## monoclinic Cu10Ge5Hg3S20Zn2 [C2]
DFT-r2SCAN results
average volume per atom: 19.3 A^3/atom

## trigonal CaO8Zn7 [P3m1]
DFT-r2SCAN results
average volume per atom: 12.4 A^3/atom

## monoclinic BrNdS [P21/c]
r²SCAN+rVV10 results
average volume per atom: 28.1 A^3/atom
measured: volume = 27.81 Å³/atom (diffraction)

## Ag2InAlSe4 [I-4]
HSEsol results
average volume per atom: 25.5 A^3/atom